compound	symmetry	system	method	remark	result	experiment
Co2Ni3Si10	Immm	+2.4% uniaxial strain along [010]	PBEsol	-	volume 12.8 Å³ per atom	-
BiGaSe$_2$Te	R3m	-	PBE+D3(BJ)	-	unit-cell parameter a 3.977 angstrom; unit-cell edge length c 28.50 angstrom; mass per unit volume 7.201 g cm⁻³; mean nearest-neighbour (NN) spacing 2.796 angstrom	-
RbLaSn$_2$O$_6$	P4/mmm	-	MACE-MPA-0 (machine-learned potential)	-	volume 14.0 Å³ per atom	-
Na3Cu5O4	Cm	-0.8% biaxial strain in the (001) plane	PBEsol	doubtful	average in-plane normal stress (+ tensile, − compressive) -0.468 GPa	-
ordered Cd$_{0.5}$Zn$_{0.5}$S	P6$_3$mc	+1% biaxial strain in the (10-10) plane	GLLB-SC	-	orientationally averaged effective hole mass (harmonic average) 0.528 m0	-
VTaNbC3	C2/m	C2/m order with 67% unlike pairs	AM05	-	average DOS within approximately ±0.4 eV of the Fermi level 0.391 states/eV per atom	-
ordered Hf$_{0.8}$Ti$_{0.2}$N	I4/mmm	+0.5% biaxial strain in the (001) plane	LDA	-	calculated E$_{gap}$ 0.00 eV	-
Ba2HfO4	I4/mmm	at 4 GPa	HSE06@PBE	-	calculated direct band gap 5.166 eV	-
Cu$_2$AgSn	Fm$\bar{3}$m	-	LDA	-	ΔH$_f$ 0.08 eV atom⁻¹	-
NiCu$_2$Zn	P4/mmm	+0.8% biaxial strain in the (001) plane	PBEsol	-	strain perpendicular to the (001) plane -0.969 %	-
ordered PbS$_{0.2}$Se$_{0.2}$Te$_{0.6}$	I4mm	+1.6% uniaxial strain along [001]	LDA	-	strain energy 1.983 meV/atom; axial stress under uniaxial loading (tensile positive) 1.192 GPa	-
sodium hexafluorogallate	Fm$\bar{3}$m	-	PBEsol	-	average electron effective mass 0.55 m0	-
Sr$_3$SiSe	P3m1	-	PBEsol	doubtful	orientationally averaged effective hole mass (harmonic average) 0.436 m0	-
SnSi$_2$Ge$_3$	P3m1	-1% uniaxial strain along [0001]	LDA	-	strain energy 1.035 meV/atom; axial stress under uniaxial loading (tensile positive) -1.445 GPa	-
TaNbO$_5$	Pm	-	PBEsol+U	doubtful	average electron effective mass 0.51 m0	-
tetragonal copper(I) iodide	-	+2% uniaxial strain along [110], other dimensions held	PBE0	-	calculated direct band gap 3.475 eV	unstrained CuI (sphalerite, F-43m): band gap 2.95 eV (298 K, direct)
ordered Ga$_{0.75}$In$_{0.25}$Sb	P3m1	-	PET-MAD-S 1.6+D3(BJ) (machine-learned potential)	-	lowest zone-centre optic mode frequency (negative when imaginary) 32.93 cm-1	-
MgZnO2	Cm	-1% biaxial strain in the (010) plane	PBEsol	-	volume 11.7 Å³ per atom	-
Rb$_2$AgInBr$_6$	Fm$\bar{3}$m	on the lattice of Cs2AgInBr6	PET-OMAD-S (machine-learned potential)	-	longitudinal sound speed in the polycrystalline material 2.815 km s⁻¹; S-wave velocity of the polycrystalline material 1.361 km s⁻¹; Debye temperature from elastic constants 142.7 K	-
NbWCN	Pmm2	-	PBE	-	mass per unit volume 11.70 g cm⁻³; mean nearest-neighbour (NN) spacing 2.212 angstrom; unit-cell parameter a 2.861 angstrom; lattice parameter b 2.945 angstrom; unit-cell edge length c 5.102 angstrom; average W-site bond length (6 nearest neighbors) 2.209 angstrom	-
SiGe$_2$C	P3m1	-	LDA	-	ΔH$_f$ 0.58 eV atom⁻¹	-
Sr2RuO2S2	Imm2	-	rSCAN	-	average DOS within approximately ±0.2 eV of the Fermi level 0.427 states/eV per atom	-
In2PAs	I-42d	+1.5% uniaxial strain along [001]	r2SCAN+D4	-	strain energy 1.059 meV/atom; axial stress under uniaxial loading (tensile positive) 0.859 GPa	-
CSiO$_4$	Cmmm	-	SevenNet-l3i5 (machine-learned potential)	-	VRH shear modulus G 181.0 GPa; Young's modulus (Voigt–Reuss–Hill average) 496.5 GPa; VRH Poisson's ratio 0.371; longitudinal sound speed in the polycrystalline material 15.29 km s⁻¹; S-wave velocity of the polycrystalline material 6.915 km s⁻¹; Debye temperature from elastic constants 1180 K	-
CoNiAl$_2$	P4/mmm	-2.4% biaxial strain in the (110) plane	PBE	-	unit-cell parameter a 4.098 angstrom; unit-cell edge length c 2.818 angstrom; mass per unit volume 6.032 g cm⁻³; mean nearest-neighbour (NN) spacing 2.487 angstrom; shortest Co nearest-neighbour distance 2.487 angstrom; distance from cobalt to the furthest atom in its first coordination sphere 2.487 angstrom	-
Cr3Si	Pm-3n	+2% biaxial strain in the (110) plane	PBEsol	-	average DOS within approximately ±0.2 eV of the Fermi level 0.711 states/eV per atom; strain energy 13.97 meV/atom; average in-plane normal stress (+ tensile, − compressive) 9.948 GPa	-
indium arsenate	P3$_1$21	+2.4% biaxial strain in the (0001) plane, other dimensions held	CHGNet 0.3.0+D3(BJ) (machine-learned potential)	-	strain energy 2.553 meV/atom; average in-plane normal stress (+ tensile, − compressive) 0.801 GPa	-
Sc$_5$AlN$_6$	R32	-	r2SCAN	-	average electron effective mass 0.47 m0	-
NiAs-type MnSb	P63/mmc	no spin	PBE	-	unit-cell parameter a 4.110 angstrom; unit-cell edge length c 4.815 angstrom; mass per unit volume 8.331 g cm⁻³; mean nearest-neighbour (NN) spacing 2.534 angstrom	MnSb (NiAs type, P63/mmc): a = 4.12, c = 5.78 Å (composition may deviate from nominal); MnSb (P63/mmc): density 6.9 g/cm³
YScInN3	Imm2	-	PBEsol	-	static ε$_r$ 52.9	-
lanthanum tantalate	Pmn2$_1$	on the lattice of LuTaO4	SevenNet-0 (machine-learned potential)	without LO-TO splitting	highest Γ-point phonon frequency 886 cm-1	unstrained LaTaO4 (P21/c): highest zone-centre phonon 832 cm⁻¹ (polycrystal, 97.5% dense, infrared reflectivity fit)
SnCSi$_2$O$_8$	Imm2	-	HSE06@PBE	-	calculated E$_{gap}$ 4.23 eV	-